monoclinic Bi3Te4 (bismuth telluride) [C2/m, monoclinic] / r2SCAN+D3(BJ) / volume 34 Å^3/atom
Fe2Co3Ni3 [P-1] / MACE-MPA-0 (machine-learned potential) / volume 11 Å^3/atom
tetragonal Mn5B2Ge [I4/mcm, tetragonal] / GGA-PBEsol / volume 10 Å^3/atom
orthorhombic BaSrIn2P2 (barium strontium indium phosphide) [Imma, orthorhombic] / HSE / volume 31 Å^3/atom
Sn3CdS4 [Pm-3m] / PET-MAD-S 1.6 (machine-learned potential) / volume 24 Å^3/atom
Pb3SnS4 [C2/m] / PET-MAD-S 1.6 (machine-learned potential) / volume 26 Å^3/atom
NaLiPo2Se2S2 [F222] / r²SCAN / volume 25 Å^3/atom
cubic Sr-Au-Bi compound SrAuBi [F-43m, cubic] / HSE / volume 30 Å^3/atom [expt.: SrAuBi (P63/mmc): volume 28.80 Å³/atom (diffraction)]
orthorhombic Ti3Ir2PdZnIn2 [Amm2, orthorhombic] / r²SCAN / volume 16 Å^3/atom
tetragonal Nb-Mo compound Nb2Mo [I4/mmm, tetragonal] / MACE-MPA-0 (machine-learned potential) / volume 17 Å^3/atom
rhombohedral Ca-Ga-Al compound Ca4Ga2Al [R-3m, rhombohedral] / MACE-MPA-0 (machine-learned potential) / volume 28 Å^3/atom
Li2PdBr6 [P-31m] / LDA / volume 23 Å^3/atom
orthorhombic La-Ag compound LaAg4 [Cmcm, orthorhombic] / PET-OMat-S (machine-learned potential) / volume 23 Å^3/atom
monoclinic V2WSi5Ge [C2, monoclinic] / HSE / volume 13 Å^3/atom
orthorhombic UO2Br [Cmcm, orthorhombic] / r2SCAN+D3(BJ) / volume 21 Å^3/atom [expt.: volume 20.63 Å³/atom (diffraction)]
tetragonal Hf3NbCN2 [I4mm, tetragonal] / r²SCAN / volume 13 Å^3/atom